Simulation summary

Bi4SSeTe4 (space group Pm) by r2SCAN+D3(BJ) => computed band-gap energy 0.97 eV
palladium diselenide (PdSe2) (space group Pbca) by optB86b-vdW => computed band-gap energy 0.00 eV; vs experimental value: band gap = 0.49 eV (layered pentagonal, 300 K, photoconductor spectral response)